Simulation summary

We ran GW (G₀W₀@PBE) on BeCl2 [P-3m1] (-0.8% uniaxial strain along [1-100]) and found that its calculated bandgap energy is 8.0 eV.

We ran DFT (LDA) on InAlBi2 [P-4m2] (+2.4% biaxial strain in the (001) plane) and found that its mean atomic volume is 35 Å³/atom.

We ran DFT-PBE on Cu3Au-type Pt₃Mn and found that its mean atomic volume is 15 Å³/atom. As measured, it has a volume of 14.80 Å³/atom (diffraction).

We ran DFT-PBEsol on YAH (yttrium orthoaluminate) and found that its electron effective mass is 0.40 m₀.

We ran DFT-r2SCAN on ordered Zn₀.₅Hg₀.₅S₀.₅Se₀.₅ [No. 25] (+3% biaxial strain in the (001) plane, other dimensions held) and found that its strain-induced change in total energy is 16.39 meV per atom and its avg. in-plane stress (+ = tension) is 3.474 GPa.

When AgNa₂KO₂ [No. 107] is calculated with DFT-PBEsol, the mean atomic volume is 18 Å³/atom.

When ordered Cd₀.₅Hg₀.₅S₀.₅Se₀.₅ [No. 160] (+0.8% uniaxial strain along [0001]) is calculated with DFT-PBEsol (remark: without LO-TO splitting), the highest Γ-point phonon frequency is 254 cm⁻¹.

We ran DFT-r2SCAN on Ge₆SeTe₅ [No. 8] (-2% biaxial strain in the (001) plane) and found that its reciprocal of the direction-averaged inverse hole effective mass is 0.186 m₀, its strain-induced change in total energy is 3.907 meV per atom and its avg. in-plane stress (+ = tension) is -1.085 GPa.

We ran RPBE on Si₂GeSb₄ [No. 11] and found that its DOS within ~0.4 eV of EF is 0.361 states/eV per atom.

We ran WC on Co₃Ta [No. 221] (on the lattice of TaRu3) and found that its calculated bandgap energy is 0.0 eV.

We ran PET-OMat-S (machine-learned potential) on Co₃PtSi₄ [No. 6] and found that its formation energy from the elements is -0.6 eV atom⁻¹.

We ran rev-vdW-DF2 on WTaS₂Te₂ [No. 8] and found that its DOS within ~0.2 eV of EF is 0.695 states/eV per atom.

When GeBi3SbSe7 [P3m1] is calculated with r2SCAN+rVV10, the formation energy from the elements is -0.4 eV atom⁻¹.

When Be₃NBi [No. 47] is calculated with PET-OMat-S (machine-learned potential), the mean atomic volume is 13 Å³/atom.

When BaHgSe2 [R-3m] is calculated with DFT-r2SCAN, the calculated smallest direct gap is 2.724 eV. When BaHgSe2 (Pmc21) is measured, the band gap is 1.56 eV (optical diffuse reflectance spectroscopy).

We ran DFT-PBE on Ti₂AlKO₆ [No. 123] (remark: without LO-TO splitting) and found that its highest Γ-point phonon frequency is 902 cm⁻¹.